Calculated properties

Task: estimate the PBE result for rosiaite (PbSb₂O₆).
Answer: ⟨ε∞⟩ 4.441 and static refractive index n(0) averaged over directions 2.107
Measurements on it find a refractive index of 1.92 (at 589 nm, along c, immersion in Cargille liquids).

Q: What does PBEsol give for vacancy-ordered double perovskite Rb₂SnCl₆?
A: The ⟨ε∞⟩ is 2.964, the static refractive index n(0) averaged over directions is 1.722 and the ne − no is 0.000.
Measurements on Rb2SnCl6 (Fm-3m) find a refractive index of 1.665 (powder, at 589 nm, grain immersion in white light).

Q: What does r2SCAN give for Ac₄O₄BrCl₃ (I4mm, no. 107)?
A: The ⟨ε∞⟩ is 3.841, the static refractive index n(0) averaged over directions is 1.960 and the ne − no is -0.036.

Q: What does PBEsol give for YSi₂TaO₈ (I4̄, no. 82)?
A: The ⟨ε∞⟩ is 4.585, the static refractive index n(0) averaged over directions is 2.141 and the ne − no is -0.040.

Task: estimate the PBE result for Y₂ScAlN₄ (Cm, no. 8).
Answer: ⟨ε∞⟩ 6.398 and static refractive index n(0) averaged over directions 2.529

Q: What does PBE give for B3 AlAs?
A: The ⟨ε∞⟩ is 9.539, the static refractive index n(0) averaged over directions is 3.088 and the ne − no is 0.000.
When it is measured, the electronic permittivity is 8.16 and the refractive index is 3.1 (zincblende, 300 K).

Q: What does PBEsol give for GeSiO₄ (P2₁/c, no. 14)?
A: The ⟨ε∞⟩ is 3.882 and the static refractive index n(0) averaged over directions is 1.970.

Q: What does PBEsol give for cubic SrTiO₃ (Pm3̄m, no. 221)?
A: The ⟨ε∞⟩ is 6.360, the static refractive index n(0) averaged over directions is 2.522 and the ne − no is 0.000.
Measurements on it find an electronic permittivity of 6.1 (from refractive index squared) and a refractive index of 2.41 (visible light). Measurements on SrTiO3 (phase not stated) find a size of the birefringence of 0.0024 (single crystal, fully 18O-substituted, approximate low-temperature maximum, under 1.40 kV/cm along [110], rotating analyzer).

Task: estimate the PBE result for Cu₃NbSe₃S (R3m, no. 160).
Answer: ⟨ε∞⟩ 7.105 and static refractive index n(0) averaged over directions 2.666

Task: estimate the PBE result for Ba₂ZrTiO₆ (Fm3̄m, no. 225).
Answer: ⟨ε∞⟩ 5.635, static refractive index n(0) averaged over directions 2.374 and ne − no 0.000

Task: estimate the PBE result for ScAlO₃ (R32, no. 155).
Answer: ⟨ε∞⟩ 4.128

Q: What does PBE give for ScAl3N4 (P-43m)?
A: The ⟨ε∞⟩ is 5.380, the static refractive index n(0) averaged over directions is 2.320 and the ne − no is 0.000.

Task: estimate the r2SCAN result for SnSi₂N₄ (Pm, no. 6).
Answer: ⟨ε∞⟩ 4.753 and static refractive index n(0) averaged over directions 2.180

Q: What does r2SCAN+D3(BJ)-ATM give for Na2SeO4 (Fddd)?
A: The ⟨ε∞⟩ is 2.391 and the static refractive index n(0) averaged over directions is 1.546.
As measured, it has a refractive index of 1.506 (powder, at 589 nm, least principal value, grain immersion).

Q: What does PBEsol give for HfTiO4 (P21/m)?
A: The ⟨ε∞⟩ is 5.902 and the static refractive index n(0) averaged over directions is 2.429.
Experimentally, HfTiO4 (orthorhombic, Pbcn) has a refractive index of 2.08 (film, at 550 nm, as deposited, XPS Hf:Ti 0.48:0.52).

Q: What does r2SCAN give for LiNbO₃ (C2/c, no. 15)?
A: The ⟨ε∞⟩ is 3.986 and the static refractive index n(0) averaged over directions is 1.997.
As measured, LiNbO3 (R3c) has an electronic permittivity of 4.5 (single crystal, at 1060 nm, square of refractive index at 1.06 um) and a refractive index of 2.2 (at 1060 nm, 298 K).

Q: What does PBEsol give for SnGeSi₈ (P1, no. 1) (remark: doubtful)?
A: The ⟨ε∞⟩ is 14.68 and the static refractive index n(0) averaged over directions is 3.831.

Task: estimate the PBE result for GaAl2PAs2 (I-4m2).
Answer: ⟨ε∞⟩ 10.21 and static refractive index n(0) averaged over directions 3.195

Q: What does r2SCAN give for TiGeO₄ (Cmmm, no. 65)?
A: The ⟨ε∞⟩ is 5.380 and the static refractive index n(0) averaged over directions is 2.320.

Q: What does PBEsol give for HfTi₃O₈ (P4̄m2, no. 115)?
A: The ⟨ε∞⟩ is 7.369.

Task: estimate the LDA result for zinc-blende BP (F-43m).
Answer: ⟨ε∞⟩ 9.161, static refractive index n(0) averaged over directions 3.027 and ne − no 0.000
In the lab, BP (F-43m) shows an electronic permittivity of 7.8 (300 K) and a refractive index of 3.34 (at 458 nm, 298 K, Brewster angle).

Q: What does PBEsol give for YGaO3 (R-3c)?
A: The ⟨ε∞⟩ is 4.638, the static refractive index n(0) averaged over directions is 2.154 and the ne − no is -0.079.

Task: estimate the PBEsol result for Mg2SO (P4/mmm).
Answer: ⟨ε∞⟩ 4.572, static refractive index n(0) averaged over directions 2.138 and ne − no -0.021

Q: What does PBE+D3(BJ) give for SnGe₂S₃Se₃ (P31m, no. 157) (remark: doubtful)?
A: The ⟨ε∞⟩ is 12.03 and the static refractive index n(0) averaged over directions is 3.468.